{"formula": "TiWMn4", "sg": "P-3m1", "xc": "HSE03", "volume per atom [Å³/atom]": 12.0}
{"formula": "TiRu3", "sg": "Pm-3m", "xc": "PBEsol", "volume per atom [Å³/atom]": 13.8}
{"formula": "Pb3HgTe4", "sg": "P4/mmm", "case": "under an applied pressure of 6 GPa", "xc": "PBEsol", "volume per atom [Å³/atom]": 28.8}
{"formula": "Y3NbO7", "sg": "Cmcm", "case": "+0.8% isotropic strain within the (001) plane", "xc": "PBEsol", "volume per atom [Å³/atom]": 12.9}
{"formula": "HfZr2NbS8", "sg": "C222", "xc": "MACE-MPA-0 (machine-learned potential)", "volume per atom [Å³/atom]": 22.9}
{"formula": "Ru6PtNi2", "sg": "P-3m1", "case": "under an applied pressure of 6 GPa", "xc": "LDA", "volume per atom [Å³/atom]": 12.6}
{"formula": "C4H6I2N2Zn", "sg": "Cmcm", "case": "under an applied pressure of 8 GPa", "xc": "vdW-DF3-opt2", "volume per atom [Å³/atom]": 12.1, "observed": "C4H6I2N2Zn (Cmcm) at ambient pressure: volume 17.37 Å³/atom (220 K, diffraction)"}
{"formula": "Ti2CrRu", "sg": "Fm-3m", "xc": "PBEsol", "volume per atom [Å³/atom]": 13.9}
{"formula": "NaCa2BiO5", "sg": "Immm", "xc": "MACE-MPA-0 (machine-learned potential)", "volume per atom [Å³/atom]": 15.8}
{"formula": "Co3Ni3Ge2Si4", "sg": "Pm", "xc": "BEEF-vdW", "volume per atom [Å³/atom]": 12.1}
{"formula": "Sb2Te3", "sg": "R-3m", "case": "+0.75% isotropic strain within the (10-10) plane", "xc": "rev-vdW-DF2", "volume per atom [Å³/atom]": 32.1}
{"formula": "Sc5Co4Pb", "sg": "P4/mmm", "xc": "SevenNet-l3i5 (machine-learned potential)", "volume per atom [Å³/atom]": 17.2}
{"formula": "AgHgPS4", "sg": "I-4", "xc": "PET-MAD-S 1.6+D3(BJ) (machine-learned potential)", "volume per atom [Å³/atom]": 23.8}
{"formula": "CI4", "sg": "I-42m", "case": "-1.6% uniaxial strain along [110]", "xc": "HSE06+D3", "volume per atom [Å³/atom]": 40.2}
{"formula": "HfTiVTa2C5", "sg": "Pm", "case": "+2.4% biaxial strain in the (001) plane", "xc": "PBEsol", "volume per atom [Å³/atom]": 10.9}
{"formula": "Ag2IrI6", "sg": "R-3", "xc": "LDA", "volume per atom [Å³/atom]": 29.5}
{"formula": "γ-SeO2", "sg": "Pmc21", "case": "-2% biaxial strain in the (001) plane", "xc": "rev-vdW-DF2", "volume per atom [Å³/atom]": 14.1, "observed": "unstrained SeO2 (P42/mbc): volume 14.58 Å³/atom (139 K, diffraction)"}
{"formula": "C9H8BrNO", "sg": "P-1", "case": "under an applied pressure of 8 GPa", "xc": "rVV10", "volume per atom [Å³/atom]": 7.9, "observed": "C9H8BrNO (P-1) at ambient pressure: volume 10.67 Å³/atom (298 K, diffraction)"}
{"formula": "Rh5Co", "sg": "P4/mmm", "xc": "MACE-MPA-0 (machine-learned potential)", "volume per atom [Å³/atom]": 13.8}
{"formula": "HfTi4C4P", "sg": "I4/mmm", "xc": "r2SCAN", "volume per atom [Å³/atom]": 12.0}
{"formula": "Mo4GaSiC2", "sg": "P-6m2", "xc": "PET-MAD-S 1.6 (machine-learned potential)", "volume per atom [Å³/atom]": 13.1}
{"formula": "SnGe5Se12", "sg": "C2", "xc": "r2SCAN", "volume per atom [Å³/atom]": 31.1}
{"formula": "Be3N2", "sg": "P63/mmc", "xc": "PET-OMAD-S (machine-learned potential)", "volume per atom [Å³/atom]": 6.8, "observed": "Be3N2 (Ia-3): volume 6.75 Å³/atom (diffraction)"}
{"formula": "UCuP2", "sg": "P4/nmm", "xc": "PBEsol", "volume per atom [Å³/atom]": 15.9}